Within DFT-r2SCAN, V$_\text{Pt}^{×}$ (8-fold site) in Mg$_{5}$Pt$_{3}$ (No. 2) (Pt-rich environment, 32 atoms per supercell) (remark: doubtful: it includes the strain energy of another functional's geometry) is found to have a formation energy of 1.88 eV. Within DFT-r2SCAN, Al$_\text{Ga}$ (next to 6 Cr, 4 Ga and 4 Mn) in Cr$_{3}$MnGa$_{2}$ (No. 99) (substituted fraction x = 1/8) is found to have a lattice constant a of 2.908 Å, a lattice constant c of 8.535 Å, a mean distance from the doped site to its 14 nearest neighbours of 2.688 Å and a change in volume per atom of 0.015 %. Within MACE-MPA-0 (machine-learned potential), SrNiSi$_{2}$ (No. 166) is found to have a formation energy of -0.55 eV per atom. W$_{2}$Al$_{5}$ (No. 127) was studied in optB86b-vdW, where its calculated band gap equals 0.00 eV. Within DFT-r2SCAN, Pt substituting for Ge (site 2 of 3) in CaGeO3 wollastonite (P-1) (1 in 6) is found to have a net spin moment of the cell of 2 μB and a largest spin moment on one atom of 0.698 μB. The (100) surface of SrMgHfPt2 (I-4m2) (8.7 Å film) was studied in DFT-r2SCAN, where its work function equals 3.35 eV. Within DFT-PBEsol, a (010)-oriented Pt$_{3}$Cu$_{2}$In surface (No. 65) (t$_{film}$ = 12.1 Å) is found to have a surface energy of 1.61 J/m². Experimentally, PtSe2 (P-3m1) has a volume of 20.18 Å³/atom (diffraction). Within MACE-MPA-0 (machine-learned potential), PtSe$_{2}$ (No. 205) is found to have a volume of 20.0 Å³ per atom. Within DFT-PBEsol, Na$_{2}$Li$_{2}$NpO$_{5}$ (No. 8) is found to have a largest spin moment on one atom of 0.903 μB. Within HISS, a (10$\bar{1}$0)-oriented Ba$_{2}$Pt$_{3}$Zn$_{6}$ surface (No. 189) (t$_{film}$ = 6.8 Å) is found to have a density of states within about 0.2 eV of the Fermi level of 0.341 states/eV per atom. Within DFT-HSE06, a (11$\bar{2}$0)-oriented CoPt$_{2}$Cu$_{2}$ surface (No. 160) (t$_{film}$ = 6.7 Å) (remark: doubtful: it includes the strain energy of another functional's geometry) is found to have a surface energy of 1.77 J/m². Within r2SCAN+SOC, La$_{7}$Zr (No. 225) is found to have a density of states within about 0.4 eV of the Fermi level of 1.477 states/eV per atom. Within DFT-PBEsol, the (010) surface of Sr2ZrO4 (Pbam) (10.2 Å film) is found to have a surface energy of 1.16 J/m². Within r2SCAN-L, V$_{2}$MoMn (No. 225) is found to have a density of states within about 0.4 eV of the Fermi level of 0.667 states/eV per atom. a (0001)-oriented CdSb$_{2}$ surface (No. 164) (t$_{film}$ = 21.9 Å) was studied in DFT-PBEsol, where its work function equals 4.91 eV. a (110)-oriented Y$_{4}$CN surface (No. 74) (t$_{film}$ = 10.0 Å) was studied in r2SCAN+rVV10+SOC (remark: doubtful: it includes the strain energy of another functional's geometry), where its surface energy equals 1.12 J/m².